{"formula": "In3AsSe2I2", "sg": "Imm2", "xc": "r²SCAN+rVV10", "electron effective mass [m0]": 0.20}
{"formula": "Cs3SbO4", "sg": "Pnma", "xc": "r²SCAN+rVV10", "ΔEf [eV/atom]": -1.77}
{"formula": "Nb2O3BrCl3", "sg": "Pna21", "case": "no spin", "xc": "DFT (r2SCAN)", "ΔEf [eV/atom]": -2.11}
{"formula": "MgRh2As", "sg": "Fm-3m", "xc": "DFT (r2SCAN)", "magnetic moment per atom [μ_B/atom]": 0.25}
{"formula": "ordered TaO2I0.5Br0.5", "sg": "Amm2", "xc": "r²SCAN+rVV10", "ΔEf [eV/atom]": -2.45}
{"formula": "Pb2CdWO6", "sg": "R3", "xc": "at 0 K, r²SCAN", "largest clamped electro-optic coefficient [pm/V]": 12.96, "max. n³r^S [pm/V]": 175.8, "n³r^S/ε in the optimum orientation (ε ∥ applied field) [pm/V]": 4.80}
{"formula": "NaInSe2", "sg": "R-3m", "lab value": "volume 23.79 Å³/atom (diffraction)", "xc": "r²SCAN+rVV10", "volume per atom [Å³ per atom]": 23.7}
{"formula": "Re3BeAlSi4", "sg": "P4/nmm", "xc": "time-dependent LDA", "energy of the dominant peak in the electron energy-loss spectrum from time-dependent DFT [eV]": 22.4}